First-principles data

formula; space group; functional; V/N [Å³ per atom]; observed
N₃VW; No. 29; r2SCAN+rVV10; 10.2; -
NH4FeMo2O8; Pnma; r2SCAN+U; 11.5; volume 11.49 Å³/atom (293 K, diffraction)